DFT results

formula, space group, case, observed, method, remark, highest Γ-point phonon frequency [cm-1]
LaPbSbO6, P312, +1% biaxial strain in the (11-20) plane, -, PBEsol, without LO-TO splitting, 629
LiBiOSe, P4/nmm, "-2.25% biaxial strain in the (001) plane, other dimensions held", -, r²SCAN, without LO-TO splitting, 500
Ga2In2Se3Te, Cm, -1% biaxial strain parallel to (100), -, SevenNet-0+D3(BJ) (machine-learned potential), without LO-TO splitting, 261
InBiTe2, R3m, -, -, PET-OMAD-S (machine-learned potential), without LO-TO splitting, 117
Hg3MgS3Se, R3m, -, -, r²SCAN, without LO-TO splitting, 346
CuRh2Ir2, Cm, -, -, PBEsol, without LO-TO splitting, 229
Al5NAs4, Imm2, -, -, PBEsol, without LO-TO splitting, 645
Fe7ZnN2, I4/mmm, -, -, r²SCAN, without LO-TO splitting, 711
Ni2FeMn3, P4/mmm, +1.5% biaxial strain parallel to (110), -, MEAM (force field), without LO-TO splitting, 306
RuY2Si, P4/mmm, -, -, MACE-MPA-0 (machine-learned potential), without LO-TO splitting, 205
SnLiKS2, C2/m, at p = 4 GPa, -, HSE06, without LO-TO splitting, 501
Sn2AuNi2, P3m1, at p = 3 GPa, -, HSE06, without LO-TO splitting, 249
Fe3V, Pm-3m, -, -, PBEsol, doubtful; without LO-TO splitting, 331
rutile SnO2, P42/mnm, -1.2% uniaxial strain along [100], "unstrained SnO2 (rutile (cassiterite), P42/mnm): highest zone-centre phonon 773 cm⁻¹ (Raman)", r²SCAN, without LO-TO splitting, 767
BiSb3Te6, Cm, -, -, rVV10, without LO-TO splitting, 154
Ca4Ga6O13, I-43m, -, -, PBEsol, without LO-TO splitting, 726
AlInBeTeSe3, P1, at p = 1.5 GPa, -, PBEsol, without LO-TO splitting, 492
TaN, P-62m, -0.8% biaxial strain parallel to (0001), -, HSE06, without LO-TO splitting, 732
ZrPt2S2Se4, P3m1, +3% shear strain between [11-20] and [1-100], -, rVV10, without LO-TO splitting, 299
Sn3NO4F3, R3, -, -, PBEsol, without LO-TO splitting, 1329
Cu3Sc3SiSe8, P-4, -, -, PET-OMAD-S (machine-learned potential), without LO-TO splitting, 404
Sn2Au2Ni, P-6m2, -, -, r²SCAN, without LO-TO splitting, 189
HP-Bi2O3, P31c, -, -, r²SCAN, without LO-TO splitting, 566
CaMgO2, R-3m, -2.4% biaxial strain parallel to (0001), -, r²SCAN, without LO-TO splitting, 552